Calculated properties

We ran r²SCAN on GaAl5 (Cmmm, no. 65) and found that its mean atomic volume is 16.1 Å^3/atom.
When ZnCN2 (R-3m, no. 166) (biaxial ε_∥ = -2.4%, (11-20) plane) is calculated with PET-MAD-S 1.6 (machine-learned potential), the mean atomic volume is 10.3 Å^3/atom. Measurements on unstrained ZnCN2 (I-42d) find a volume of 13.16 Å³/atom (293 K, diffraction).
When HfPd2Cu (I4/mmm) is calculated with r²SCAN+SOC, the mean atomic volume is 15.2 Å^3/atom.
When Zn6Pd4ScZr (I4mm, no. 107) is calculated with PET-MAD-S 1.6 (machine-learned potential), the mean atomic volume is 15.5 Å^3/atom.